- Al2CO (space group R-3m): an optimally tuned hybrid calculated E$_{gap}$ 2.13 eV
- K$_2$Nb$_3$Br$_9$ (space group C2/m): a calculation of effective masses (r²SCAN on HSE06's structure, without spin-orbit coupling) splitting between the spin-up and spin-down conduction band minima 0.00 eV, energy of the next band above the CBM at the same k-point, relative to the CBM 0.05 eV, smallest energy separation to the next band among states near the valence band maximum 0.77 eV, minimum eigenvalue of the hole effective-mass tensor 7.94 m_e, largest principal effective mass of holes 15.26 m_e, splitting between the spin-up and spin-down valence band maxima 0.00 eV
- CuAl$_3$As$_2$Se$_2$ (space group P-4m2): r²SCAN, from the elastic constants longitudinal sound velocity v$_l$ (polycrystalline average) 5.40 km/s, shear-wave speed in the polycrystal 2.96 km/s, elastic Debye temperature 346 K
- B-type dysprosium sesquioxide, (401) facet: r²SCAN+rVV10 surface energy 1.30 J/m²
- Sc$_3$Te$_4$ (space group R3m): rev-vdW-DF2 volume per atom 28.4 Å3/atom
- HgBeSe2 (space group I-42d): AMSET without the carriers' screening of phonons (r²SCAN's bands fitted to HSE06's, with spin-orbit coupling) electron mobility at 900 K (AMSET) 42 cm2/V·s, AMSET-calculated power factor (PF) at 900 K, maximised over electron concentration 3.4 μW/(cm K²), AMSET thermopower at n = 10¹⁹ cm⁻³ and T = 900 K -219 uV/K, zT_max (n-type, 900 K, assumed κ$_{lat}$) 0.25, second-best-axis μ$_n$ at 900 K computed with AMSET 46 cm2/V·s, polar optical phonon scattering rate of electrons in the pure crystal at 900 K 202.5 per ps
- Sr$_2$Ti$_3$O$_8$ (space group Pmmn): r2SCAN calculated density 4.79 g/cm3, energy relative to the most stable decomposition products 25 meV atom⁻¹, E$_{coh}$ 6.50 eV atom⁻¹
- LaTlSn2 (space group P4/mmm): r²SCAN+rVV10 calculated density 8.74 g/cm3, energy relative to the most stable decomposition products -6 meV atom⁻¹, E$_{coh}$ 3.97 eV atom⁻¹, N(E$_F$) 0.37 per eV per atom
- BaPt$_5$Ge$_2$ (space group Immm), (100) facet: r2SCAN surface energy 0.97 J/m²
- Cu$_2$TiSe$_3$ (space group C2/m): r²SCAN+rVV10 lattice thermal conductivity along the most conductive direction at 300 K (BTE, r2SCAN) 3.26 W m⁻¹ K⁻¹
- Y$_3$ThAs$_4$ (space group Cmmm), (201) facet: r2SCAN WF 3.32 eV
- La$_4$TaN$_5$ (space group I4/m): r2SCAN bulk modulus 144 GPa
- spinel cadmium iron oxide (space group Fd-3m): r²SCAN+U volume per atom 11.9 Å3/atom
- Co$_6$Zn$_5$In (space group P2/m): r2SCAN modulus of elasticity in shear 64 GPa, modulus of elasticity 167 GPa
- W$_2$Co$_3$P (space group P6$_3$/mmc): r2SCAN volume per atom 11.6 Å3/atom
- BiFeO (space group P2/c): r²SCAN+rVV10 intermediate-to-maximum principal plasma frequency ratio 0.68, α$_{sol}$ (flat surface) 26 %, T$_{vis}$ (daylight, 10 nm thick film) 32 %, localized surface plasmon resonance quality factor −ε$_1$/ε$_2$ at 633 nm 0.71, reflectivity R(λ = 633 nm) 75 %, polarization contrast in reflectance at 633 nm 36 points
- PbBiO2Br (space group I4mm): HSE06 calculated E$_{gap}$ 2.69 eV; vs lab value: PbBiO2Br (alloy, I4/mmm): band gap 2.47 eV (optical absorption edge)
- chalcopyrite MgSnSb$_2$: HSE06 minimum vertical separation between the two lowest conduction bands near the CBM (HSE06, up to 5 eV) 0.11 eV
- Al2SnO5 (space group Cmcm): r²SCANh, of the electrons alone, at long wavelengths optical anisotropy Δn 0.087, RI 1.772
- TbMn$_4$Si$_2$ (space group Cmmm), (061) facet: r2SCAN surface energy 1.72 J/m²
- zinc-blende ZnTe: r²SCAN with spin-orbit coupling r2SCAN valence-band split-off energy 0.870 eV, valence-band-edge spin splitting calculated with r²SCAN 0.000 meV, CBM spin splitting (r2SCAN) 0.000 meV, coefficient of the k-linear term in the conduction-band-edge spin splitting calculated with r2SCAN 0.00 eV Å, Rashba character of the spin texture around the conduction band minimum in r²SCAN 0.00 %
- ordered Ta$_{1.5}$Nb$_{1.5}$Sn (space group R32): r2SCAN bulk modulus 181 GPa
- SiTeS (space group P21/c): r²SCAN+rVV10 with independent particles and HSE06's gap Abbe number V$_d$ 8.8, difference in optical absorption threshold between polarizations 0.23 eV, independent-particle electronic dielectric constant 6.10, photovoltaic efficiency limit for an absorber thickness of 500 nm 6.5 %, linear absorption coefficient at a wavelength of 589 nm 0.00 per μm
- Pb$_4$SiS$_6$ (space group Cc): an optimally tuned hybrid (PBE-based) tuned SR EXX fraction 26.3 %, spread Ω of the Wannier function used in the optimal tuning 2.80 Å²